Simulation summary

crystal & symmetry & case & functional & remark & result & measured \\
\hline
NiPdGe₂ & Pmn2₁ & - & SevenNet-0 (machine-learned potential) & - & minimum optical phonon frequency ω_min at the Γ point (imaginary modes negative) 58.66 cm⁻¹ & - \\
WTe2 & - & sheet, +1.6% uniaxial strain in its plane, at right angles to a shortest lattice vector, other dimensions held & r2SCAN+rVV10 & - & ionization potential 4.9 eV & - \\
GaIn₃Se₂S₂ & P3m1 & (0001) in-plane biaxial strain of -1.5% & PBE+D3(BJ) & - & atomic volume 26 Å^3/atom & - \\
TaS₂ (tantalum disulphide) & - & nanosheet & PBE & - & near-Fermi-level density of states (DOS, window half-width ≈ 0.2 eV) 0.509 states/eV per atom & - \\
FeK₄O₃ & C2/m & - & PBE+U & - & largest atomic spin magnetic moment 3.690 Bohr magnetons & - \\
ordered W₀.₂₅Mo₀.₇₅S₂ & P-6m2 & (0001) in-plane biaxial strain of -0.8% & rVV10 & - & lattice strain Δd/d_0 of the (0001) planes 0.375 % & - \\
Mg₃Sb₂ (trimagnesium diantimonide) & P-3m1 & - & PBE & - & compression modulus 42 GPa & bulk modulus = 38 GPa (trigonal CaAl2Si2-type, 300 K, equation of state fit to powder XRD) \\
rutile-type ZrO2 & P42/mnm & - & PBE & without LO-TO splitting & highest optical phonon frequency at Γ 749 cm⁻¹ & ZrO2 (monoclinic, P21/c): highest zone-centre phonon = 757 cm⁻¹ (highest Raman-active mode, Raman spectroscopy) \\
cubic perovskite PbSnO3 & Pm-3m & at 9 GPa & LDA & doubtful & directional harmonic mean hole mass ⟨1/m_h*⟩⁻¹ 1.366 m_e & - \\
ordered CdS₀.₅Se₀.₅ & P3m1 & +1% (0001) biaxial strain, out-of-plane dimension fixed & HSE06@PBE & - & calculated energy band gap 1.4 eV & - \\
ordered ZnSe₀.₅Te₀.₅ & P3m1 & +3% axial strain along [0001] at fixed cross-section & PBE & - & calculated energy band gap 0.3 eV & unstrained ZnSe0.5Te0.5 (alloy, F-43m): band gap = 2.12 eV \\
Hf3ZrO8 & Amm2 & +3% uniaxial strain along [001] & GW (G0W0@PBE) & - & calculated lowest direct bandgap 6.156 eV & - \\